Calculated properties

LDA predicts that the Sc2TiNbGe2 (001) surface [P-4m2] (22.0 Å film) has a vacuum work function of 3.15 eV.

PBEsol gives TiPSe [Immm] a calculated E_gap of 0.00 eV.

r2SCAN gives SrPd2As3P [Imm2] a Debye temperature from elastic constants of 229.5 K.

r2SCAN gives a neutral missing germanium atom in BaPd2Ge [P63/mmc] (32-atom cell) an electronic DOS in a window of about ±0.4 eV centered on the Fermi energy of 0.529 states/eV per atom.

HSE06 predicts that the BaMgAsF (100) surface [P4/nmm] (13.1 Å film) has a calculated lowest direct band-gap energy E_dir of 2.063 eV.

HISS gives Pd2P [Cmc21] a V/N of 14.3 Å^3/atom.

When SnSe (orthorhombic distorted rocksalt) is measured, the band gap is 0.9 eV. mTASK predicts that SnSe [I4/m] has a calculated max. energy gap near EF of 2.292 eV and a calculated gap between the highest occupied and lowest unoccupied levels of 2.292 eV.

Experimentally, Pt3In7 (Im-3m) has a = 9.432 Å (single crystal, 295 K, single-crystal X-ray diffraction). r2SCAN predicts that Pt3In7 [Im-3m] has a lattice constant a of 9.504 Å.

LDA gives the (110) surface of CaScHf2N4 [Imma] (6.9 Å film) an electronic DOS in a window of about ±0.2 eV centered on the Fermi energy of 0.221 states/eV per atom.

PBEsol predicts that a neutral Pd vacancy in Co4PdNi [P-6m2] (54-atom cell) has an electronic DOS in a window of about ±0.4 eV centered on the Fermi energy of 0.943 states/eV per atom, a spin polarization around the Fermi energy of -58.14 % and a max. atomic spin moment ms of 1.781 μB.

r²SCAN+rVV10 predicts that the Ta4NiP (101) surface [P4/mcc] (3.8 Å film) has an electronic DOS in a window of about ±0.2 eV centered on the Fermi energy of 0.827 states/eV per atom.

rigid-ion Morse (force field) gives Ca2TiGeO6 [I4/m] (remark: doubtful: the cell and its end members may not have kept one structure) a ΔE_mix vs. I4/mcm CaTiO3 and I4/mcm CaGeO3 of 1.889 meV per atom.

In the lab, UAu2 (P6/mmm) shows an ordered moment of 1 μB (for U, 2 K, magnetometry and neutron diffraction). PBEsol gives UAu2 [P6/mmm] (remark: not the ground state) an electronic DOS in a window of about ±0.2 eV centered on the Fermi energy of 1.695 states/eV per atom, a mean magnitude of the group velocity on the Fermi surface of 1.828 10⁵ m/s, a spin polarization around the Fermi energy of 71.46 % and a max. atomic spin moment ms of 1.871 μB.

PET-OMat-S (machine-learned potential) predicts that Ga2Al2N3P [R3m] has a lowest q = 0 optical phonon frequency ν_opt (minus sign if imaginary) of 84.50 cm-1.

r²SCAN+D3(BJ) predicts that a neutral Sn vacancy (site 1 of 3) in Sr2Pd3InSn4 [P-4m2] (30-atom cell) has an electronic DOS in a window of about ±0.4 eV centered on the Fermi energy of 0.451 states/eV per atom.

PET-OMat-S (machine-learned potential) predicts that antimony at the bismuth position in Sc4ZrNi2Bi [Fmmm] (1 in 4) has a substitutional energy of -0.71 eV.

HSE06 predicts that RbVCl6 [C2/m] (remark: doubtful) has a hole effective mass (harmonic mean over directions) of 1.607 mₑ.

BLYP gives NiAl6 [P-1] an electronic DOS in a window of about ±0.4 eV centered on the Fermi energy of 0.372 states/eV per atom.

rVV10 gives PbMn2I6 [C2/m] an effective mass of electrons of 1.58 mₑ.

r²SCAN+SOC predicts that a neutral missing barium atom in Ba2Pd6BSb [C2/m] (30-atom cell, from the pure elements) (remark: doubtful: it includes the strain energy of another functional's geometry) has an energy of formation of 3.51 eV.

r²SCAN+rVV10 predicts that Sn4Ge4S3Se5 [Pm] has a lattice constant a of 9.016 Å, a b-axis length of 3.905 Å and a c-axis length of 11.12 Å.

r2SCAN gives the ScPdSi (001) surface [Pnma] (7.5 Å film) a specific surface energy of 1.89 J/m^2.

LDA gives WRu3Si2 [P4/mmm] a bulk modulus K of 313 GPa.

rev-vdW-DF2 predicts that nickel at the cobalt position (next to 8 Co and 4 Pd) in Co5Pd3 [I4/mmm] (5% Ni) (remark: doubtful: differences from other cells or methods may come from unequal k-meshes, smearings or other settings) has a total spin magnetic moment of the cell of 37.84 μB.